Simulation summary

formula, space group, case, method, largest atomic spin magnetic moment [Bohr magnetons], lab value
rhombohedral ordered MnS0.5Se0.5, R-3m, spins ferromagnetic, HSEsol, 4.457, -
rhombohedral Y2Mn6Fe11, R-3m, -, PBE, 2.210, -
trigonal CuCrS2, P-3m1, -, PBE, 2.705, "CuCrS2 (R3m): ordered moment 2.37 μB (for Cr, by neutron diffraction)"
NaCrSe2, R-3m, -, r2SCAN, 2.932, "ordered moment 2.3 μB (for Cr, neutron diffraction)"
MnGeO3 ilmenite, -, -, SCAN, 4.397, "ordered moment 4.6 μB (for Mn, 4.2 K, time-of-flight neutron powder diffraction)"
tetragonal VSiO4, I41md, -, HSE06+D3(BJ)-ATM, 0.797, -
K2CdCoF6, C2, -, PBE+U, 2.800, -
Sr3HfMn2O9, P4mm, "-2.25% biaxial strain in the (001) plane, other dimensions held", HSE06, 2.790, -